DFT results

We ran AM05 on Pb3 S2 Te1 (C2/m, no. 12) (ordered variant in C2/m) (remark: doubtful: it includes the strain energy of another functional's geometry) and found that its energy relative to the C2/c order is -9.704 meV/atom.
When VSeTe (P3m1) is calculated with rVV10, the net moment is 0.37 μB/atom.
When Cd2 Hg1 S3 (Imm2, no. 44) is calculated with PBEsol, the bulk modulus is 60 GPa.
We ran DSH on α-silver gallium oxide (R-3m, no. 166) (uniaxial strain ∥ [0001]: +1.6%, transverse dimensions constant) and found that its calculated band gap is 2.36 eV. In experiments on unstrained AgGaO2 (R-3m), the optical gap is 2.4 eV (powder, optical onset).
We ran BEEF-vdW on Bi1 Pd8 Sn2 (C2/m, no. 12) (uniaxially strained by -0.8% along [100]) and found that its density of states within about 0.4 eV of the Fermi level is 0.450 states/eV per atom.
When W2MoSe3STe2 (P1) (Cm order with 42% unlike pairs) is calculated with HSE06+D3, the volume is 21.3 Å³/atom.
We ran PET-MAD-S 1.6+D3(BJ) (machine-learned potential) on Nb2O5 (C2/m) (+3% shear strain between [001] and [010]) (remark: doubtful: it relaxed to a cell whose proportions differ from the given one's by over 8%) and found that its energy relative to the unstrained cell is 0.843 meV/atom and its shear stress is 0.526 GPa.
We ran PBEsol on C1 Cr1 N2 V2 (Fmmm, no. 69) and found that its lattice constant a is 4.065 Å, its lattice constant b is 4.068 Å, its lattice constant c is 12.35 Å, its density is 6.309 g/cm³, its mean distance to the nearest neighbour is 1.977 Å and its shortest distance from V to its first shell of neighbours is 1.919 Å.
We ran PBEsol on C2 Ni3 (P4/mbm, no. 127) (at a pressure of 6 GPa) and found that its density of states within about 0.2 eV of the Fermi level is 0.715 states/eV per atom.
We ran LAK on Mg6 O8 Sn1 (Fm-3m, no. 225) (-0.75% isotropic strain within the (001) plane) and found that its mean electron mass is 0.36 m_e.
We ran r2SCAN on Sn (C2/m) and found that its density of states within about 0.2 eV of the Fermi level is 0.042 states/eV per atom.
We ran PET-OMAD-S (machine-learned potential) on ordered NbPdSi0.75Ge0.25 (Pm, no. 6) (uniaxially strained by -1.2% along [010]) and found that its volume is 14.9 Å³/atom.
When ordered GaSe0.75S0.25 (P6_3mc, no. 186) (uniaxial strain ∥ [1-100]: +2.4%, transverse dimensions constant) is calculated with r2SCAN, the hole mass (harmonic mean over directions) is 0.357 m_e.
We ran r2SCAN on Br4 Cl2 K2 Se1 (I4/m, no. 87) and found that its volume is 30.5 Å³/atom.
We ran SOGGA11 on Bi1 In4 P3 (I-42m, no. 121) and found that its energy of formation is -0.08 eV/atom.
We ran r2SCAN on Al7 Co1 Cu6 (P2/m, no. 10) (-1.5% isotropic strain within the (001) plane) and found that its longest distance from Cu to its first shell of neighbours is 3.093 Å and its strain normal to the (001) plane is 1.837 %.
We ran Hartree-Fock on Mg1 Pb2 S1 Sn1 Te3 (Pm, no. 6) and found that its calculated band gap is 4.92 eV.
We ran LDA on As4 Hf1 Pd4 Zr2 (Pm, no. 6) and found that its volume is 17.3 Å³/atom.
We ran RPA@r2SCAN on Ge1 Hg3 S2 Se2 (Cmmm, no. 65) and found that its energy of formation is -0.11 eV/atom.
When Ge2 Ru1 Tl3 Y3 (P-62m, no. 189) is calculated with optB88-vdW, the volume is 23.5 Å³/atom.
When Mg4 O9 Ta2 (P3, no. 143) is calculated with r2SCAN (remark: doubtful: it includes the strain energy of another functional's geometry), the energy of formation is -2.83 eV/atom.
We ran HISS on ordered Mg1.5Zn0.5Hf2Co3 (Pm, no. 6) and found that its calculated band gap is 0.00 eV.
We ran LDA on BaAg2AlSe4 (I222) and found that its calculated band gap is 0.00 eV.
When F2 H18 N2 Pb6 Pd1 (C2/m, no. 12) is calculated with HSE06, the calculated band gap is 2.13 eV.
When MnFeZn2 (I4/mmm) (at 3 GPa) is calculated with PBEsol, the calculated band gap is 0.00 eV.
When Cd1 F6 Nb1 (Fm-3m, no. 225) (at the lattice parameters of PbNbF6) is calculated with PBEsol, the elastic constant C11 is 47.02 GPa, the elastic constant C12 is 4.38 GPa and the elastic constant C44 is -1.64 GPa.
We ran PBEsol on In1 O3 Sc1 (Pmn2_1, no. 31) and found that its calculated smallest direct gap is 2.447 eV.
We ran revTPSS on Ag6 Bi1 In2 Sb1 (P-6m2, no. 187) and found that its density of states within about 0.2 eV of the Fermi level is 0.397 states/eV per atom.
We ran PBEsol on Cu2 In1 Sn1 (P-3m1, no. 164) (P-3m1 configuration, 25% heteroatomic pairs) and found that its energy of formation is -0.02 eV/atom.
When Cr1 S4 Se2 V2 (P3m1, no. 156) (+2.25% isotropic strain within the (0001) plane) is calculated with rev-vdW-DF2, the volume is 18.6 Å³/atom.
When Pd2Bi (Cmc21) (on the lattice of Pd2Sb) is calculated with optB88-vdW, the calculated band gap is 0.00 eV. Experimentally, unstrained Pd2Bi (B8_1, P63/mmc) has a band gap of 0 eV (a metal, no gap).
When Cu1 S2 Se2 W1 (P-3m1, no. 164) is calculated with rev-vdW-DF2, the volume is 18.1 Å³/atom.